Simulation summary

According to DFT (PBE), tetragonal Ni (space group I4/mmm) (remark: doubtful: the cell is unstable against strain in DFT) has an elastic stiffness coefficient c11 of 163.1 GPa, an elastic stiffness coefficient c12 of 242.8 GPa, an elastic stiffness coefficient c13 of 156.7 GPa, an elastic stiffness coefficient c33 of 307.2 GPa and an elastic stiffness coefficient c44 of 135.0 GPa. At the DFT (PBE) level, M-type O₄TaY shows a Hill-averaged shear modulus GH of 67.32 GPa, an isotropic Young's modulus in the Voigt–Reuss–Hill (VRH) scheme of 175.1 GPa, a Poisson's ratio (Voigt–Reuss–Hill average) of 0.300, a polycrystalline longitudinal elastic wave velocity vl of 5.660 km/s and a S-wave velocity of the polycrystalline material of 3.023 km/s. When O4TaY (P2/c) is measured, the Young's modulus is 182 GPa (film, nanoindentation). At the DFT (PBE) level, orthorhombic ordered PtGe₀.₅Si₀.₅ (space group Pmc2₁) (+0.75% biaxial strain in the (001) plane) shows a cell volume per atom of 16.3 A^3/atom. At the DFT-LDA level, hcp Os (+2.25% biaxial strain in the (0001) plane, other dimensions held) shows an average DOS within approximately ±0.2 eV of the Fermi level of 0.609 states/eV per atom and an average electron speed at the Fermi level of 7.591 10⁵ m/s. At the DFT (PBEsol) level, cubic AgCl₆InK₂ (space group Fm-3m) shows a mass per unit volume of 3.164 g/cc, a mean distance to the closest neighbouring atom of 2.744 Å, a cell length a of 10.25 Å and an average K-site bond length (12 nearest neighbors) of 3.626 Å. At the DFT (PBEsol) level, tetragonal NbO₄Ti (space group I-4m2) (+2.4% biaxial strain in the (001) plane, other dimensions held) shows an average DOS within approximately ±0.2 eV of the Fermi level of 0.594 states/eV per atom, a spin polarisation near the Fermi level of 62.93 %, a largest atomic spin magnetic moment of 0.421 μB, an elastic strain energy of 19.41 meV per atom and an avg. in-plane stress (+ = tension) of 10.43 GPa. At the PET-OMat-S (machine-learned potential) level, trigonal Al₅BN₅P (space group P3m1) (+2.4% uniaxial strain along [0001], other dimensions held) shows an elastic strain energy of 7.038 meV per atom and an applied uniaxial stress (σ > 0 for tension) of 8.476 GPa. At the PET-OMat-S (machine-learned potential) level, trigonal In₃PSb₂ (space group P3m1) shows a lowest zone-center optical phonon frequency (negative if imaginary) of 27.13 cm^-1. According to r2SCAN meta-GGA, orthorhombic AsMnO₄Rb (space group Pnma) has a largest atomic spin magnetic moment of 4.490 μB. At the DFT (PBE) level, SnGeSi6 (space group P-42m) (at 1.5 GPa) shows a cell length a of 5.610 Å, a cell length c of 5.616 Å, a mass per unit volume of 3.381 g/cc, a mean distance to the closest neighbouring atom of 2.407 Å, a shortest Sn nearest-neighbour distance of 2.538 Å and a maximum first-shell bond length around tin of 2.538 Å. At the SevenNet-l3i5 (machine-learned potential) level, CuZnO2 (space group P3m1) shows a Hill-averaged shear modulus GH of 10.69 GPa, an isotropic Young's modulus in the Voigt–Reuss–Hill (VRH) scheme of 31.17 GPa, an elastic stiffness coefficient c11 of 159.9 GPa, an elastic stiffness coefficient c12 of 127.9 GPa, an elastic stiffness coefficient c13 of 101.3 GPa and an elastic stiffness coefficient c33 of 146.5 GPa. According to PW91, a two-dimensional crystal of ordered InSe₀.₇₅S₀.₂₅ (remark: doubtful) has an electron affinity χ of 4.49 eV. According to DFT (PBE), α-Ge (remark: without LO-TO splitting) has a highest optical phonon frequency at Γ of 275 cm^-1. In experiments on it, the highest zone-centre phonon is 300 cm⁻¹ (at room temperature, by Raman spectroscopy, on intrinsic Ge). According to r2SCAN meta-GGA, 14H-CSi (+0.5% biaxial strain in the (10-10) plane) has an elastic strain energy of 0.893 meV per atom and an avg. in-plane stress (+ = tension) of 2.840 GPa. According to DFT (PBE), rhombohedral HfO₃Zn (space group R3c) (+1% biaxial strain in the (11-20) plane) has a strain perpendicular to the (11-20) plane of -0.787 %. According to PET-OMat-S (machine-learned potential), rhombohedral LiS₂Y (space group R-3m) has a cell volume per atom of 20.4 A^3/atom.